Calculated properties

L10 FePt [P4/mmm] by PBE -> intraband plasma frequency ωp (E ∥ c) 5.993 eV, (ρλ)_avg over directions 7.773 10⁻¹⁶ Ω m², (ρλ)_ab 6.885 10⁻¹⁶ Ω m², c-axis resistivity scaling figure of merit (ρ0λ) 10.47 10⁻¹⁶ Ω m²
NiCoFe [P3m1] by PBEsol -> intraband plasma frequency ωp (E ∥ c) 5.176 eV, (ρλ)_avg over directions 6.566 10⁻¹⁶ Ω m², (ρλ)_ab 5.829 10⁻¹⁶ Ω m², c-axis resistivity scaling figure of merit (ρ0λ) 8.784 10⁻¹⁶ Ω m²
Al2CoTi [R3m] by PBE (remark: doubtful) -> intraband plasma frequency ωp (E ∥ c) 3.151 eV
CoIrAgCu [P3m1], on the lattice of RuIrAgCu by PBE (remark: doubtful) -> intraband plasma frequency ωp (E ∥ c) 4.471 eV
CoRu2Ni [P-6m2] by PBEsol -> intraband plasma frequency ωp (E ∥ c) 4.497 eV, (ρλ)_avg over directions 6.041 10⁻¹⁶ Ω m², (ρλ)_ab 5.087 10⁻¹⁶ Ω m², c-axis resistivity scaling figure of merit (ρ0λ) 9.671 10⁻¹⁶ Ω m²
CoNiSn2 [P4/mmm] by PBE -> intraband plasma frequency ωp (E ∥ c) 4.653 eV, (ρλ)_avg over directions 11.59 10⁻¹⁶ Ω m², (ρλ)_ab 12.39 10⁻¹⁶ Ω m², c-axis resistivity scaling figure of merit (ρ0λ) 10.25 10⁻¹⁶ Ω m²
Co2TaTi [P4/mmm] by PBE (remark: doubtful) -> intraband plasma frequency ωp (E ∥ c) 3.384 eV
Ni3Fe [I4/mmm] by PBE -> intraband plasma frequency ωp (E ∥ c) 5.618 eV, (ρλ)_avg over directions 7.819 10⁻¹⁶ Ω m², (ρλ)_ab 8.403 10⁻¹⁶ Ω m², c-axis resistivity scaling figure of merit (ρ0λ) 6.866 10⁻¹⁶ Ω m²
Co3Ir [P4/mmm] by PBEsol -> intraband plasma frequency ωp (E ∥ c) 5.466 eV, (ρλ)_avg over directions 4.983 10⁻¹⁶ Ω m², (ρλ)_ab 4.546 10⁻¹⁶ Ω m², c-axis resistivity scaling figure of merit (ρ0λ) 6.170 10⁻¹⁶ Ω m²
TaNbC [P3m1] by PBEsol (remark: doubtful) -> intraband plasma frequency ωp (E ∥ c) 3.186 eV
CrTa2CN2 [P-6m2] by PBEsol (remark: doubtful) -> intraband plasma frequency ωp (E ∥ c) 1.079 eV, c-axis resistivity scaling figure of merit (ρ0λ) 69.94 10⁻¹⁶ Ω m²
CrTiCN [R3m] by PBE -> intraband plasma frequency ωp (E ∥ c) 5.282 eV, (ρλ)_avg over directions 9.014 10⁻¹⁶ Ω m², (ρλ)_ab 10.52 10⁻¹⁶ Ω m², c-axis resistivity scaling figure of merit (ρ0λ) 7.006 10⁻¹⁶ Ω m²
RuCo2Ni [P3m1] by PBEsol -> intraband plasma frequency ωp (E ∥ c) 4.729 eV, (ρλ)_avg over directions 6.210 10⁻¹⁶ Ω m², (ρλ)_ab 5.759 10⁻¹⁶ Ω m², c-axis resistivity scaling figure of merit (ρ0λ) 7.364 10⁻¹⁶ Ω m²
NiCoPt2 [I-4m2] by PBEsol -> intraband plasma frequency ωp (E ∥ c) 4.915 eV, (ρλ)_avg over directions 7.194 10⁻¹⁶ Ω m², (ρλ)_ab 6.763 10⁻¹⁶ Ω m², c-axis resistivity scaling figure of merit (ρ0λ) 8.247 10⁻¹⁶ Ω m²
FeCo [R-3m] by PBEsol -> intraband plasma frequency ωp (E ∥ c) 5.618 eV, (ρλ)_avg over directions 5.922 10⁻¹⁶ Ω m², (ρλ)_ab 5.464 10⁻¹⁶ Ω m², c-axis resistivity scaling figure of merit (ρ0λ) 7.114 10⁻¹⁶ Ω m²
CoAl [P63/mmc] by PBE -> intraband plasma frequency ωp (E ∥ c) 6.950 eV, (ρλ)_avg over directions 8.128 10⁻¹⁶ Ω m², (ρλ)_ab 10.83 10⁻¹⁶ Ω m², c-axis resistivity scaling figure of merit (ρ0λ) 5.421 10⁻¹⁶ Ω m²
AlCu2Co [R-3m] by PBEsol -> intraband plasma frequency ωp (E ∥ c) 5.478 eV, (ρλ)_avg over directions 8.964 10⁻¹⁶ Ω m², (ρλ)_ab 7.883 10⁻¹⁶ Ω m², c-axis resistivity scaling figure of merit (ρ0λ) 12.35 10⁻¹⁶ Ω m²
FeSe [P63/mmc] by rev-vdW-DF2 -> intraband plasma frequency ωp (E ∥ c) 5.552 eV, (ρλ)_avg over directions 8.830 10⁻¹⁶ Ω m², (ρλ)_ab 10.20 10⁻¹⁶ Ω m², c-axis resistivity scaling figure of merit (ρ0λ) 6.960 10⁻¹⁶ Ω m² [lab value: FeSe (P4/nmm): plasma energy 1.36 eV (roughly, in the basal plane, from two Drude terms together, at 8 and 300 K, by infrared and optical reflectance, on a film)]
CoPd [R-3m] by PBE -> intraband plasma frequency ωp (E ∥ c) 5.132 eV, (ρλ)_avg over directions 7.032 10⁻¹⁶ Ω m², (ρλ)_ab 5.732 10⁻¹⁶ Ω m², c-axis resistivity scaling figure of merit (ρ0λ) 12.87 10⁻¹⁶ Ω m²
AlRhNiCo [I-4m2] by PBEsol -> intraband plasma frequency ωp (E ∥ c) 5.028 eV, (ρλ)_avg over directions 8.603 10⁻¹⁶ Ω m², (ρλ)_ab 8.272 10⁻¹⁶ Ω m², c-axis resistivity scaling figure of merit (ρ0λ) 9.352 10⁻¹⁶ Ω m²
AgCo2Ir [P4/mmm] by PBE -> intraband plasma frequency ωp (E ∥ c) 6.264 eV, (ρλ)_avg over directions 6.538 10⁻¹⁶ Ω m², (ρλ)_ab 6.592 10⁻¹⁶ Ω m², c-axis resistivity scaling figure of merit (ρ0λ) 6.433 10⁻¹⁶ Ω m²
AgCo2Rh [P3m1] by PBE -> intraband plasma frequency ωp (E ∥ c) 4.226 eV, (ρλ)_avg over directions 8.535 10⁻¹⁶ Ω m², (ρλ)_ab 6.957 10⁻¹⁶ Ω m², c-axis resistivity scaling figure of merit (ρ0λ) 15.62 10⁻¹⁶ Ω m²
NiCo2Fe [P-6m2] by PBEsol -> intraband plasma frequency ωp (E ∥ c) 5.011 eV, (ρλ)_avg over directions 6.567 10⁻¹⁶ Ω m², (ρλ)_ab 6.080 10⁻¹⁶ Ω m², c-axis resistivity scaling figure of merit (ρ0λ) 7.821 10⁻¹⁶ Ω m²
CsCl-type MnNi, at 5 gigapascals by PBEsol -> intraband plasma frequency ωp (E ∥ c) 5.679 eV, (ρλ)_avg over directions 7.449 10⁻¹⁶ Ω m², (ρλ)_ab 7.457 10⁻¹⁶ Ω m², c-axis resistivity scaling figure of merit (ρ0λ) 7.431 10⁻¹⁶ Ω m²